Benchmark for beta-TlReO4

Volume. Measurements give 18.22 Å³/atom (diffraction). Calculations give 18.06 Å³/atom with r2SCAN.